compound  symmetry  system  method  remark  result  expt.
δ-tungsten mononitride  -  -  DFT (LDA)  -  elastic constant C13 299.3 GPa; elastic constant C33 782.9 GPa; elastic constant C44 138.0 GPa  -
Sr2Cr2SiO7  #4  -  PBE+U  -  calculated gap between filled and empty bands at the mesh's k-points, which can be wider than the band gap (0 if under 0.1 eV) 2.53 eV  -
MnFeCo2Ni4  #25  -  DFT-PBE  -  lattice constant a 3.553 Å; lattice constant b 3.565 Å; lattice constant c 7.103 Å; density 8.555 g/cm³; mean distance to the nearest neighbour 2.490 Å; shortest distance from Fe to its first shell of neighbours 2.469 Å  -
enargite-type copper selenophosphate  -  +1% biaxial strain in the (100) plane  DFT-PBEsol  -  energy relative to the unstrained cell 1.477 meV/atom; mean in-plane stress, positive in tension 1.271 GPa  -
MgCd4O5  #82  -  DFT-PBEsol  -  density 6.015 g/cm³; mean distance to the nearest neighbour 2.084 Å; lattice constant a 7.836 Å; lattice constant c 4.981 Å; mean distance from the Cd site to its 4 nearest neighbours 2.198 Å  -
Al3PSb2  #119  -  DFT-PBEsol  -  formation energy -0.22 eV per atom  -
bismuth(III) telluride  #166  +2.4% biaxial strain in the (0001) plane  GFN1-xTB (tight binding)  -  energy relative to the unstrained cell 4.610 meV/atom; mean in-plane stress, positive in tension 1.015 GPa  -
boron antimonide  #187  -  DFT (LDA)  doubtful: it includes the strain energy of another functional's geometry  formation energy 0.89 eV per atom  -
KNaPt4Se3S3  #8  -  DFT-PBE  -  lattice constant a 12.71 Å; lattice constant b 7.323 Å; lattice constant c 7.594 Å; density 6.723 g/cm³; mean distance to the nearest neighbour 2.516 Å; β of the conventional cell 124.8 °  -
10H-SiC  P3m1  +1% uniaxial strain along [1-100]  Tersoff (force field)  -  energy relative to the unstrained cell 1.413 meV/atom; uniaxial stress, positive in tension 4.611 GPa  -
bcc cobalt metal  -  -  DFT-PBE  -  volume 11.1 Å³ per atom  Co (Fm-3m): volume = 11.17 Å³/atom (diffraction)
AgAl3  P4/mmm  -3% biaxial strain in the (001) plane, other dimensions held  EAM (force field)  -  lowest optical phonon at the zone centre (negative if imaginary) 114.8 cm⁻¹  -
Li5VF8  #65  -  PBE+U  -  volume 10.5 Å³ per atom  -
HfNbZrTiO8  #82  +3.6% biaxial strain in the (001) plane, other dimensions held  DFT-PBE  -  mean distance to the nearest neighbour 1.990 Å; shortest distance from O to its first shell of neighbours 1.936 Å; longest distance from O to its first shell of neighbours 2.321 Å  -
Ba2Y2Fe4O11  #65  -  PBE+U  -  magnetic moment 0.00 μB per atom  -
caesium hexafluorotitanate  #164  -1.5% biaxial strain in the (0001) plane  DFT-PBEsol  -  volume 17.9 Å³ per atom  unstrained Cs2TiF6 (P-3m1): volume = 18.59 Å³/atom (295 K, diffraction)